Computed values

formula  symmetry  case  functional  mean atomic volume [Å³ per atom]  experiment
Sn$_{3}$S$_{5}$Se  P3m1, No. 156  ε$_{biax}$ = -0.75% in the (0001) plane  DFT-LDA  21.8  -
YHfZr3AlN2  P3m1  at 5 GPa  DFT (PBEsol)  16.8  -
Cr$_{2}$CoB$_{2}$  Pnma, No. 62  -  DFT (PBE)  9.2  -
Sc3Al5N8  Cm  -  DFT (PBEsol)  11.7  -
rhombohedral LaAlO3  R-3c  -  SevenNet-l3i5+D3(BJ) (machine-learned potential)  10.9  volume = 10.85 Å³/atom (diffraction)
NiFe  R$\bar{3}$m, No. 166  ε$_{biax}$ = +0.5% in the (0001) plane  EAM (force field)  11.3  unstrained NiFe (P4/mmm): volume = 11.49 Å³/atom (diffraction)
Pt$_{3}$SSe$_{5}$  P3m1, No. 156  ε$_{biax}$ = -1.5% in the (0001) plane  PBE+D3(BJ)  19.1  -
Hf$_{3}$ZrO$_{8}$  P$\bar{4}$m2, No. 115  -  r2SCAN+SOC  11.1  -
HfSnS$_{2}$Se$_{2}$  P3m1, No. 156  -  r2SCAN+D3(BJ)  24.2  -
Nb3MoSi8  P2/m  -  DFT (PBE)  14.5  -
Ge$_{5}$STe$_{4}$  I4/mmm, No. 139  external pressure of 2 GPa  DFT (PBE)  25.0  -
WTiO$_{4}$  Cmmm, No. 65  uniaxially strained by +1% along [001]  DFT (PBE)  11.1  -
Cu$_{2}$NiSn  Pm, No. 6  -  rSCAN  13.4  Cu2NiSn (Fm-3m): volume = 13.26 Å³/atom (diffraction)
Pt3NiGe2Si2  Pm  -1.5% biaxial strain in the (001) plane  DFT (PBE)  15.2  -
SnGe$_{2}$Se$_{3}$  C2/m, No. 12  -  DFT (PBE)  24.4  -
VSbO$_{3}$  Cc, No. 9  -  PBE+U  13.8  -
CsZnBr3  P63/mmc  -  PET-OMat-S (machine-learned potential)  34.3  -
GaAlO$_{3}$  R32, No. 155  -  DFT (PBE)  9.4  -
arsenic (As)  Pm$\bar{3}$m, No. 221  -  PBE+D3(BJ)  19.4  As (R-3m): volume = 21.33 Å³/atom (78 K, diffraction)
Ge$_{5}$SiP$_{6}$  Cm, No. 8  uniaxially strained by +2.4% along [100]  PET-OMAD-S+D3(BJ) (machine-learned potential)  18.6  -
stannic oxide (SnO$_{2}$)  P6$_{2}$22, No. 180  -  PET-MAD-S 1.6+D3(BJ) (machine-learned potential)  22.4  SnO2 (P42/mnm): volume = 11.92 Å³/atom (diffraction)
Pt$_{3}$NiGeSi$_{3}$  Pm, No. 6  uniaxially strained by +1% along [001]  DFT (r2SCAN)  14.7  -
HfTi$_{4}$N$_{5}$  I4/m, No. 87  ε$_{biax}$ = -3% in the (100) plane  GFN1-xTB (tight binding)  9.0  -
NaTl-type LiCd  Fd-3m  -  PET-OMat-S (machine-learned potential)  19.2  -